Simulation summary

CaNb2O6 in C2/m; HSE06; computed smallest direct gap: 5.27 eV
AlGa3N4 in No. 6; HSE06; computed smallest direct gap: 3.69 eV; computed band gap in the presence of spin-orbit coupling: 3.69 eV; vs experimental value: AlGa3N4 (alloy, P63mc): band gap = 3.95 eV (film, 106 nm, 300 K, spectroscopic ellipsometry)